First-principles data

- Sc5Cu4Al (space group P4/mmm, No. 123): DFT-r2SCAN length of lattice vector a 3.241 Å, length of lattice vector c 16.62 Å, density 4.812 g cm⁻³, average nearest-neighbor distance ⟨dNN⟩ 2.807 Å, minimum first-shell distance around Cu 2.777 Å, d_max from Cu to its first coordination shell 2.828 Å
- Ga5PAs4 (space group Imm2, No. 44), (001) in-plane biaxial strain of -1.5%: PET-OMat-S (machine-learned potential) strain energy 3.568 meV/atom, average in-plane normal stress (+ tensile, − compressive) -1.672 GPa
- W3MoO12 (space group Pmmm, No. 47), (010) in-plane biaxial strain of -1.6%: HSE06@PBE calculated minimum direct band gap 1.945 eV
- BaPdRuGe2 (space group I-4m2, No. 119): DFT-r2SCAN average DOS within approximately ±0.2 eV of the Fermi level 0.285 states/eV per atom
- C15 UMn2: optPBE-vdW (remark: doubtful) magnetic moment 0.61 μB per atom
- TaRu2P2 (space group P-3m1, No. 164), in the TaNi2P2 lattice: rSCAN average DOS within approximately ±0.2 eV of the Fermi level 0.564 states/eV per atom
- NaBaAs (space group P-62m, No. 189): DFT-r2SCAN volume per atom 30.3 A^3/atom
- AgSbO2 (space group R-3m, No. 166): DFT-PBEsol (remark: without LO-TO splitting) highest Γ-point phonon frequency 462 cm^-1
- Cu4SiGeTe6 (space group Cm, No. 8), (100) in-plane biaxial strain of -2.4%: DFT-HSE06 average DOS within approximately ±0.4 eV of the Fermi level 0.099 states/eV per atom, strain energy 11.10 meV/atom, average in-plane normal stress (+ tensile, − compressive) -2.837 GPa
- Sr2AuAl (space group R3m, No. 160): MACE-MPA-0 (machine-learned potential) formation energy -0.48 eV per atom
- HfTa3V4 (space group P4/mmm, No. 123): DFT-r2SCAN density 11.86 g cm⁻³, average nearest-neighbor distance ⟨dNN⟩ 2.739 Å, length of lattice vector a 4.508 Å, length of lattice vector c 6.373 Å, mean V-site bond distance (CN = 8) 2.761 Å
- TiIrGa (space group P6_3/mmc, No. 194): DFT-PBEsol average DOS within approximately ±0.2 eV of the Fermi level 0.560 states/eV per atom, Voigt–Reuss–Hill shear modulus 55.55 GPa, aggregate Young's modulus Y (VRH) 152.7 GPa, elastic stiffness constant C11 347.6 GPa, elastic stiffness constant C12 194.5 GPa, elastic stiffness constant C13 113.2 GPa
- CdI2-type SiS2 (space group P-3m1), +6.75% shear strain between [0001] and [1-100]: DFT (LDA) calculated E_gap 1.11 eV
- AgAlS2 (space group R-3m, No. 166): RPA@r2SCAN formation energy -0.98 eV per atom
- TaSe5 (space group Cmcm, No. 63): vdW-DF-cx average DOS within approximately ±0.4 eV of the Fermi level 0.346 states/eV per atom
- Sr2Pt3Sb4 (space group P-4m2, No. 115): DFT-r2SCAN density 8.889 g cm⁻³, average nearest-neighbor distance ⟨dNN⟩ 2.827 Å, length of lattice vector a 4.652 Å, length of lattice vector c 10.77 Å, mean Pt-site bond distance (CN = 4) 2.642 Å
- ZrSnSe2Te2 (space group P-3m1, No. 164), (0001) in-plane biaxial strain of -3%: r2SCAN+D3(BJ) εzz (z normal to the (0001) plane) 1.381 %
- RbMgCrBr6 (space group P312, No. 149): HLE16 largest on-site spin moment 3.659 Bohr magnetons
- Ba2Lu2O5 (space group P4/mmm, No. 123): DFT-r2SCAN calculated E_gap 2.36 eV
- Mn2C (space group P63/mmc): PET-OMat-S (machine-learned potential) Voigt–Reuss–Hill shear modulus 206.1 GPa, aggregate Young's modulus Y (VRH) 492.4 GPa, elastic stiffness constant C11 553.9 GPa, elastic stiffness constant C12 147.1 GPa, elastic stiffness constant C13 102.9 GPa, elastic stiffness constant C33 605.4 GPa
- SrZn6 (space group P4/mmm): PET-OMat-S (machine-learned potential) (remark: doubtful: the cell is unstable against strain in DFT) elastic stiffness constant C11 54.90 GPa, elastic stiffness constant C12 27.12 GPa, elastic stiffness constant C13 31.41 GPa, elastic stiffness constant C33 90.66 GPa, elastic stiffness constant C44 -131.0 GPa
- C2H9N4O4P (space group Cc, No. 9), at a pressure of 1 GPa: revPBE0 calculated E_gap 7.35 eV
- C10H10Fe (space group P21/c): rVV10 (remark: without LO-TO splitting) highest Γ-point phonon frequency 3162 cm^-1; vs experimental value: highest zone-centre phonon 3105 cm⁻¹ (powder, 295 K, FTIR in KBr pellet)
- MnNiGe (space group P63/mmc): DFT (LDA) magnetic moment 0.79 μB per atom